formula	space group	system	method	remark	result	expt.
La2CoAlO6	R-3	-	DD-r2SCANH	doubtful: the cells may be in different spin or electronic states, so their differences needn't come from the stated change	theoretical largest eigenvalue gap in the neighborhood of the Fermi level 4.436 eV	-
K₄H₄Se₂Mo₅O₂₃	C2	nitrogen replacing oxygen (site 1 of 24), 1 of 46 replaced	DD-PBE0	-	theoretical largest eigenvalue gap in the neighborhood of the Fermi level 5.360 eV; theoretical occupied-unoccupied gap 5.360 eV; net spin magnetisation per cell 1 Bohr magnetons; maximum site-projected spin moment 0.323 Bohr magnetons	-
monoclinic TaInO₄	-	copper replacing tantalum, 1 of 4 replaced	HSE06	-	theoretical largest eigenvalue gap in the neighborhood of the Fermi level 3.587 eV; theoretical occupied-unoccupied gap 1.383 eV	-
AlPdZrLi	F-43m	-	WC	-	theoretical largest eigenvalue gap in the neighborhood of the Fermi level 0.858 eV; theoretical occupied-unoccupied gap 0.858 eV	-
VY₂O₅	C2/c	-	HSE06	doubtful	theoretical largest eigenvalue gap in the neighborhood of the Fermi level 2.777 eV	-
CrCuO₂	C2/m	neutral copper-on-chromium antisite defect, 32 atoms per supercell	HSE06	doubtful	theoretical largest eigenvalue gap in the neighborhood of the Fermi level 2.084 eV; theoretical occupied-unoccupied gap 0.000 eV; net spin magnetisation per cell 3 Bohr magnetons; maximum site-projected spin moment 2.838 Bohr magnetons	undoped CrCuO2 (R-3m): band gap 3.2 eV
Al₂In₂Sc₃N₇	R-3m	zinc replacing indium, with 16.7% zinc	HSE06	-	theoretical largest eigenvalue gap in the neighborhood of the Fermi level 1.426 eV; theoretical occupied-unoccupied gap 0.000 eV	-
ZrTl₂Br₆	R-3	-	evGW0@r2SCAN	-	theoretical largest eigenvalue gap in the neighborhood of the Fermi level 4.528 eV; theoretical occupied-unoccupied gap 4.528 eV	-
Zn₃GeTe₂F₆	C2	neutral fluorine vacancy (site 3 of 3), 36 atoms per supercell	HSE06	-	theoretical largest eigenvalue gap in the neighborhood of the Fermi level 1.756 eV; theoretical occupied-unoccupied gap 1.756 eV; net spin magnetisation per cell 1 Bohr magnetons; maximum site-projected spin moment 0.182 Bohr magnetons	-
β-TeO₃	-	manganese replacing tellurium, with 12.5% manganese	HSE06	-	theoretical largest eigenvalue gap in the neighborhood of the Fermi level 2.037 eV; theoretical occupied-unoccupied gap 0.440 eV; net spin magnetisation per cell 1 Bohr magnetons; maximum site-projected spin moment 2.624 Bohr magnetons	undoped TeO3 (VF3-type rhombohedral (phase I, beta-TeO3), R-3c): band gap 3.25 eV (powder)
SnMg₂SiP₄	I-4	bismuth replacing tin, 1 of 8 replaced	HSE06	-	theoretical largest eigenvalue gap in the neighborhood of the Fermi level 0.907 eV; theoretical occupied-unoccupied gap 0.419 eV; net spin magnetisation per cell 1 Bohr magnetons; maximum site-projected spin moment 0.115 Bohr magnetons	-
CsRbTe	F-43m	neutral Te vacancy, 24-atom cell	HSE06	-	theoretical largest eigenvalue gap in the neighborhood of the Fermi level 1.619 eV; theoretical occupied-unoccupied gap 0.901 eV	-
Li2O	Fm-3m	Cd substituting for Li, 2.5% Cd	revM11	doubtful	theoretical largest eigenvalue gap in the neighborhood of the Fermi level 6.071 eV	undoped Li2O (Fm-3m): band gap 8.0 eV (single crystal)
Sr₂H₃B₅O₁₁	C2	neutral hydrogen vacancy (2-fold site), 42 atoms per supercell	DSH	-	theoretical largest eigenvalue gap in the neighborhood of the Fermi level 7.353 eV; theoretical occupied-unoccupied gap 7.353 eV; net spin magnetisation per cell 1 Bohr magnetons; maximum site-projected spin moment 0.775 Bohr magnetons	-
TaLaBa₂O₆	R-3	-	DD-r2SCANH	-	theoretical largest eigenvalue gap in the neighborhood of the Fermi level 5.911 eV; theoretical occupied-unoccupied gap 5.911 eV	-
fluorite CaF₂	-	-	PBE0	-	theoretical largest eigenvalue gap in the neighborhood of the Fermi level 10.13 eV; theoretical occupied-unoccupied gap 10.13 eV	band gap 12.0 eV
Sc₂GeSb₂Te₇	P-3m1	-	HSE06	-	theoretical largest eigenvalue gap in the neighborhood of the Fermi level 0.559 eV; theoretical occupied-unoccupied gap 0.559 eV	-
Bi₃AgS₅	C2/m	-	MS1	-	theoretical largest eigenvalue gap in the neighborhood of the Fermi level 0.690 eV; theoretical occupied-unoccupied gap 0.690 eV	band gap 0.6 eV (polycrystal, 295 K, diffuse reflectance absorption edge)
BiKSeTe	R3m	phosphorus replacing selenium, 1 of 7 replaced	RS-DDH	-	theoretical largest eigenvalue gap in the neighborhood of the Fermi level 1.229 eV; net spin magnetisation per cell 1 Bohr magnetons; maximum site-projected spin moment 0.157 Bohr magnetons	-
Cd₄MgTe₅	R3m	arsenic replacing tellurium (site 5 of 5), 1 of 20 replaced	PBEsol+D3	-	theoretical largest eigenvalue gap in the neighborhood of the Fermi level 0.789 eV; theoretical occupied-unoccupied gap 0.000 eV	-
Sc4S5Se	C2/m	Ca substituting for Sc (next to 5 S and 1 Se), 4.17% Ca	HSE06	-	theoretical largest eigenvalue gap in the neighborhood of the Fermi level 0.947 eV; theoretical occupied-unoccupied gap 0.000 eV	-
LiH₃NI	P2₁	neutral argon interstitial, 48 atoms per supercell	LDA	-	theoretical largest eigenvalue gap in the neighborhood of the Fermi level 3.749 eV; theoretical occupied-unoccupied gap 3.749 eV	-
Al₂B₄N₅P	P1	-	HSE06+D3(BJ)	-	theoretical largest eigenvalue gap in the neighborhood of the Fermi level 2.685 eV; theoretical occupied-unoccupied gap 2.685 eV	-
Ni₂ScAsO₆	R3	-	r2SCAN0	-	theoretical largest eigenvalue gap in the neighborhood of the Fermi level 5.926 eV; theoretical occupied-unoccupied gap 5.926 eV; maximum site-projected spin moment 1.765 Bohr magnetons	-